Calculated properties

We ran r2SCAN+U+rVV10 on CaCuGe2O6 (C2/c) and found that its D_calc is 4.87 g/cm3 and its E_compound − E_competing phases is 46 meV atom⁻¹.
When Cu1 O48 Re1 Sr23 W7 (P1, #1) is calculated with r2SCANh, the volume per atom is 14.6 A^3/atom.
We ran r2SCAN on Hf3 K1 S12 Sb2 Ta1 (P2, #3) and found that its incompressibility is 20 GPa.
We ran HSE06 on Be1 Se2 Zn1 (Pmn2₁, #31) and found that its calculated energy gap is 3.38 eV.
When Ag7 F42 Mn6 Po1 (P-1, #2) is calculated with r2SCAN+U, the formation energy from the elements is -2.05 eV per atom.
We ran r2SCAN on Hf3Ti5V (P-62m) and found that its D_calc is 8.07 g/cm3, its E_compound − E_competing phases is 43 meV atom⁻¹, its crystal binding energy relative to isolated atoms is 5.21 eV per atom and its density of states at the Fermi energy is 0.82 per eV per atom.
We ran HSE06 with spin-orbit coupling on Ag1 B1 Hg2 S4 (Pmn2₁, #31) and found that its calculated energy gap is 1.63 eV.
When Al1 As12 Ga3 In8 (P1, #1) is calculated with HSE06, the volume per atom is 26.5 A^3/atom.
We ran HSE06 on O18 Pt1 Sr6 Ti5 (C2/m, #12) and found that its calculated energy gap is 3.29 eV.
When Ba3 Fe3 N5(100) (P-1, #2) is calculated with RPBE, the adsorption energy of atomic hydrogen at the GGA-RPBE level is -0.17 eV.
We ran PBEsol on Mg3RuIr6ZnP6 (R-3m) and found that its calculated energy gap is 0.00 eV.
When Mg3TeSe2 (Cc) is calculated with DD-r2SCANH with spin-orbit coupling, the calculated energy gap is 3.96 eV.
When Be1 Ca1 H1 P1 (P4/nmm, #129) is calculated with derived from a search for surface states (r2SCAN), the surface-to-bulk band gap ratio (semilocal DFT) is 93 %.
We ran r2SCAN on W2ReRh3 (P2/c) and found that its ρ(300 K) is 14.2 μΩ-cm.
When B2 Ir2 Sr1 (Fddd, #70) is calculated with r2SCAN, the volume per atom is 15.3 A^3/atom. Experiment gives B2 Ir2 Sr1 (Fddd) a volume of 15.19 Å³/atom (diffraction).
We ran r2SCAN+D4 on Nb2Mo3Te10 (C2/m) and found that its volume per atom is 26.3 A^3/atom.
When Br2 Cl14 Cs1 Mg5 Rb5 (Cmc2₁, #36) is calculated with HSE06, the calculated minimum direct energy gap is 6.12 eV.
We ran PBEsol on Ru1 Sc1 Si1 (P-62m, #189) and found that its volume per atom is 15.1 A^3/atom.
We ran r2SCAN on Au2 Ba2 Pt1(131) (Cmcm, #63) and found that its work function Φ is 2.68 eV.
When the neutral nickel vacancy in Fe2 Ni1 O8 P2 (P2₁/c, #14) (Ni-rich growth conditions) is calculated with r2SCAN+U, the formation energy is 1.83 eV.
When Ac4 Po1 Te5 (Pmc2₁, #26) is calculated with HSE06, the calculated minimum direct energy gap is 0.91 eV and the calculated band gap with SOC is 0.58 eV.
We ran r2SCAN on LiF (P63/mmc) and found that its formation energy from the elements is -3.15 eV per atom. In the lab, LiF (Fm-3m) shows a formation enthalpy of -147.45 kcal/mol (single crystal, 298.15 K).
When As16 Bi8 O35 (P1, #1) is calculated with r2SCAN+rVV10, the total magnetic moment per atom is 0.00 Bohr magnetons per atom.
When Sc4Mg3Si2 (P2/m) is calculated with a learned potential, on a structure that the potential relaxed and DFT didn't, the equilibrium volume V0 from ML force field relaxation only (no DFT relaxation) is 20.92 A^3/atom, the E_f (MLIP energy and geometry, not DFT-relaxed) is -0.334 eV per atom and the MLIP energy above competing phases (MLIP-relaxed structure, no DFT relaxation) is 140 meV atom⁻¹.
When Bi1 Ni5 Si1 (I4/mmm, #139) is calculated with r2SCAN, the formation energy from the elements is -0.17 eV per atom.
When N2 Th1 Zn1 (Pnma, #62) is calculated with r2SCAN, the D_calc is 9.83 g/cm3, the E_compound − E_competing phases is -45 meV atom⁻¹ and the crystal binding energy relative to isolated atoms is 5.38 eV per atom.
We ran r2SCAN+rVV10 on In1 Na2 S4 Sc1(01-15) (R-3m, #166) and found that its surface energy γ is 0.66 J m-2.
We ran HSE06 on Cs2 Mg1 O2 (Ibam, #72) and found that its calculated minimum direct energy gap is 3.72 eV, its calculated band gap with SOC is 3.27 eV, its D_calc is 4.56 g/cm3 and its E_compound − E_competing phases is 54 meV atom⁻¹.
When C3 N1 Sc1 Zr3 (R3m, #160) is calculated with r2SCAN, the volume per atom is 12.7 A^3/atom.
We ran r2SCAN on niobia (I4/m, #87) and found that its weighted surface energy of the Wulff shape is 0.47 J m-2, its fraction of the Wulff shape covered by the predominant {hkl} family is 48 %, its flatness of the Wulff construction is 1, its elongation ratio of the Wulff shape is 2.32, its equilibrium morphology sphericity is 0.84 and its E_f of a 5 nm nanoparticle is -2.722 eV per atom.
When Br8 Cl8 Ga7 Tl1 (P1, #1) is calculated with rev-vdW-DF2, the volume per atom is 30.2 A^3/atom.
When Al1 P1 S1 Zn1 (R3m, #160) is calculated with HSE06+D3, the calculated minimum direct energy gap is 3.22 eV, the D_calc is 3.31 g/cm3 and the E_compound − E_competing phases is -5 meV atom⁻¹.